Computed values

PET-OMAD-S+D3(BJ) (machine-learned potential) run on ordered MoS1.75Se0.25 (space group Pm, #6) finished: mean atomic volume = 16.6 Å3/atom
CHGNet 0.3.0 (machine-learned potential) run on GaAl2Sb2As (space group Imm2, #44), +1.5% biaxial strain in the (001) plane finished: mean atomic volume = 27.8 Å3/atom
r²SCAN run on SnC3O8 (space group C2, #5) finished: mean atomic volume = 9.4 Å3/atom
EAM (force field) run on AlCu (space group P-6m2, #187), +0.8% biaxial strain in the (0001) plane (remark: doubtful: it relaxed to a cell whose proportions differ from the given one's by over 8%) finished: mean atomic volume = 14.4 Å3/atom; vs experiment: unstrained AlCu (C2/m): volume 14.03 Å³/atom (diffraction)
GGA-PBEsol run on MgZn2O3 (space group C2/m), +0.8% uniaxial strain along [100] finished: mean atomic volume = 9.7 Å3/atom
GGA-PBE run on Mo5Ge3 (space group I4/mcm), +0.8% biaxial strain in the (001) plane finished: mean atomic volume = 15.4 Å3/atom
GGA-PBE run on Ga2Al2P3As (space group Amm2), -1.2% uniaxial strain along [010] finished: mean atomic volume = 21.4 Å3/atom
MACE-MPA-0 (machine-learned potential) run on La2NiS4 (space group I4/mmm, #139), -3% uniaxial strain along [001] finished: mean atomic volume = 22.4 Å3/atom
PET-MAD-S 1.6 (machine-learned potential) run on Ag2CdTl (space group Pmm2, #25), -1% uniaxial strain along [100] finished: mean atomic volume = 20.5 Å3/atom
GGA-PBEsol run on B2AsSb (space group R3m, #160) finished: mean atomic volume = 15.8 Å3/atom
PET-OMat-S (machine-learned potential) run on ordered Mg0.5Cd0.25Zn0.25O (space group P4/mmm, #123), -1% uniaxial strain along [110] finished: mean atomic volume = 11.0 Å3/atom
PET-OMAD-S (machine-learned potential) run on SnCd3Se2Te2 (space group C2/m, #12), +2% biaxial strain in the (001) plane finished: mean atomic volume = 26.1 Å3/atom